Calculated properties

We ran DFT-HSE06 on CoIr in Fddd, no. 70 and found that its volume is 13.3 A^3/atom.
We ran DFT-PBEsol on WMoRuCo in Pmm2 and found that its volume is 13.6 A^3/atom.
When Ga₂S₂Te in I4₁md, no. 109 (+3% [100] uniaxial strain) is calculated with DFT-r2SCAN, the volume is 26.6 A^3/atom.
When Ir₆NbTi in P4/mmm, no. 123 is calculated with OFR2, the volume is 14.4 A^3/atom.
When InSr₄Zn in P4/mmm, no. 123 (+1.2% [001] uniaxial strain) is calculated with DFT-HSE06, the volume is 40.3 A^3/atom.
We ran DFT (LDA) on HfAu2Zn in Fm-3m and found that its volume is 16.5 A^3/atom.
In the lab, BeO (P42/mnm) at ambient pressure shows a volume of 6.97 Å³/atom (diffraction). When BeO in P42/mnm (at 10 GPa) is calculated with DFT-r2SCAN, the volume is 6.8 A^3/atom.
When CsLi₂RbTe₂ in P4mm, no. 99 is calculated with PBE0, the volume is 34.1 A^3/atom.
We ran DFT-r2SCAN on LaPt₂Sn₂ in I4/mmm, no. 139 and found that its volume is 22.8 A^3/atom.
When C₂Ti₃ in R3m, no. 160 is calculated with PET-OMAD-S (machine-learned potential), the volume is 11.8 A^3/atom.
We ran r²SCAN+rVV10 on Al4PAs2Sb in I-4 and found that its volume is 23.6 A^3/atom.
When CuPtY₂ in Amm2, no. 38 is calculated with PET-OMAD-S (machine-learned potential), the volume is 21.2 A^3/atom.
When ordered Sn₀.₂₅Si₀.₃₇₅Ge₀.₃₇₅ in Pm, no. 6 is calculated with DFT-HSE06, the volume is 24.4 A^3/atom.
When KLiO₄Se in F4̄3m, no. 216 is calculated with WC, the volume is 19.3 A^3/atom.
We ran vdW-DF2 on Rb₂S₄ScY in P2/m, no. 10 and found that its volume is 27.3 A^3/atom.
In the lab, Co2MnSn (Fm-3m) shows a volume of 13.57 Å³/atom (diffraction). We ran DFT-HSE06 on Heusler Co₂MnSn (remark: doubtful) and found that its volume is 15.0 A^3/atom.
When NiCuAl in Cmcm (+1.2% biaxial strain in the (010) plane) is calculated with DFT-HSE06, the volume is 12.0 A^3/atom.
We ran DFT-r2SCAN on ScZr in Pmma, no. 51 (m/n superlattice, m = 3, n = 3) and found that its volume is 24.1 A^3/atom.
We ran DFT (LDA) on CuNiTe in F4̄3m, no. 216 and found that its volume is 15.7 A^3/atom.
We ran DFT-HSE06 on chalcopyrite copper gallium ditelluride in I4̄2d, no. 122 (+3% [110] uniaxial strain) and found that its volume is 28.0 A^3/atom.
We ran r²SCAN+SOC on InTi₂ in Cmcm, no. 63 and found that its volume is 18.4 A^3/atom.
When AlMo₂ in Cmcm, no. 63 is calculated with SCAN+rVV10, the volume is 15.3 A^3/atom.
When Cs2CaMgF6 in Fm-3m is calculated with PET-MAD-S 1.6 (machine-learned potential), the volume is 16.3 A^3/atom.
We ran DFT (LDA) on Cd2SiGeP4 in I-4 and found that its volume is 20.9 A^3/atom.